Computed values

| Formula | Symmetry | Theory | Remark | Volume [Å³ per atom] | measured |
|---|---|---|---|---|---|
| Ti6CON | P42nm | r2SCAN meta-GGA | - | 12 | - |
| tetragonal BaCa3OSb2 | I4mm | DFT-LDA | - | 27 | - |
| trigonal GaIn2N3 | P-3m1 | GGA-PBEsol | - | 12 | - |
| tetragonal Na2RaSe4Sn | I-42m | PET-MAD-S 1.6 (machine-learned potential) | - | 32 | - |
| SrCrMn2F8 | Cmmm | r²SCAN+rVV10 | not the ground state | 14 | - |
| stishovite (SiO2) | P42/mnm | GGA-PBEsol | - | 8 | volume = 7.76 Å³/atom (diffraction) |
| tetragonal BaGa | I4/mmm | SevenNet-0 (machine-learned potential) | - | 33 | - |
| tetragonal CrRuTa6 | I4/mmm | GGA-PBEsol | - | 16 | - |
| Ni3Fe | R-3m | EAM (force field) | - | 11 | Ni3Fe (Pm-3m): volume = 11.14 Å³/atom (diffraction) |
| rhombohedral Ba2La4O9Sr | R3 | GGA-PBEsol | - | 19 | - |
| orthorhombic Ag5Cu | Amm2 | PET-MAD-S 1.6 (machine-learned potential) | - | 16 | - |
| monoclinic ordered Ge0.125Si0.875 | C2/m | r2SCAN meta-GGA | - | 22 | - |
| orthorhombic Ac4Cl5Co | Immm | GGA-PBEsol | - | 30 | - |
| monoclinic Ge6Se5Te | Cm | GGA-PBEsol | - | 23 | - |
| rhombohedral Co3Cu4 | R3 | MACE-MPA-0 (machine-learned potential) | - | 11 | - |
| monoclinic ordered TaSe1.25S0.75 | Cm | rVV10 | - | 22 | - |
| tetragonal Te2Ti3 | I4/mmm | rVV10 | - | 23 | - |
| monoclinic CuNaPRb | P2_1/m | MACE-MPA-0 (machine-learned potential) | - | 27 | - |
| trigonal Bi3In4SbSn4 | P3m1 | GGA-PBEsol | - | 29 | - |
| Ca3Ga2Ge2 | Immm | MACE-MPA-0 (machine-learned potential) | - | 24 | - |
| tetragonal NTa | I4_1md | r²SCAN+SOC | - | 11 | NTa (P6/mmm): volume = 11.28 Å³/atom (diffraction) |
| monoclinic Ag2Cu4In3PdSn2 | Pm | GGA-PBEsol | - | 19 | - |
| Hf2PdCu | P4/mmm | r2SCAN meta-GGA | - | 17 | - |
| monoclinic Sb2SeTe2 | C2/m | r²SCAN+D3(BJ) | - | 31 | Sb2SeTe2 (R-3m): volume = 30.32 Å³/atom (302 K, diffraction) |